{"formula": "GaSe (gallium selenide)", "sg": "No. 225", "xc": "r2SCAN", "density of states within about 0.2 eV of the Fermi level [states/eV per atom]": 0.406}
{"formula": "rock-salt tin(II) telluride", "sg": "No. 225", "measured": "volume = 31.45 Å³/atom (diffraction)", "xc": "rev-vdW-DF2", "volume [Å³/atom]": 32}
{"formula": "ScPb2NbO6", "sg": "No. 25", "case": "under uniaxial strain of -1.6% in the [010] direction", "xc": "r2SCAN", "remark": "doubtful", "lattice constant c [Å]": 4.346, "shortest distance from Nb to its first shell of neighbours [Å]": 1.811}
{"formula": "antiperovskite MgCCo3", "sg": "No. 221", "case": "ferromagnetic (111) planes stacked antiferromagnetically", "xc": "LDA", "remark": "doubtful: it includes the strain energy of another functional's geometry", "energy relative to the ferromagnetic start [meV per Co atom]": 1.66}
{"formula": "Sb4S3SeTe2", "case": "sheet, +2.4% uniaxial strain in its plane, at right angles to a shortest lattice vector, other dimensions held", "xc": "PBEsol", "energy relative to the unstrained cell [meV/atom]": 3.087, "uniaxial stress, positive in tension [N/m]": 1.409}
{"formula": "RuNbN2", "sg": "No. 156", "case": "pressurized to 10 GPa", "xc": "LDA", "density of states within about 0.4 eV of the Fermi level [states/eV per atom]": 0.599}
{"formula": "VSnS2Se2", "sg": "No. 156", "case": "+1% equibiaxial strain in (0001)", "xc": "PBE+D3(BJ)", "density of states within about 0.2 eV of the Fermi level [states/eV per atom]": 0.428, "spin polarisation near the Fermi level [%]": 78.20, "largest spin moment on one atom [μB]": 1.218, "energy relative to the unstrained cell [meV/atom]": 1.835, "mean in-plane stress, positive in tension [GPa]": 1.261}
{"formula": "Ge3SSe2", "sg": "No. 71", "xc": "r2SCAN", "volume [Å³/atom]": 21}
{"formula": "GeSi3O8", "sg": "Cmmm", "xc": "HSE06@PBE", "calculated band gap [eV]": 5.6}
{"formula": "Al3PAsSb", "sg": "Cm", "xc": "PBEsol", "remark": "without LO-TO splitting", "highest zone-center phonon frequency [cm-1]": 413}
{"formula": "In3GaTe2Se2", "case": "sheet, in-plane uniaxial ε = +1%, ⊥ shortest lattice translation", "xc": "HSE06", "remark": "doubtful", "ionization energy [eV]": 6.1}
{"formula": "GeSb2Se2Te2", "case": "sheet, biaxial strain ε_∥ = +1.5%", "xc": "RPBE", "remark": "doubtful", "ionization energy [eV]": 5.7}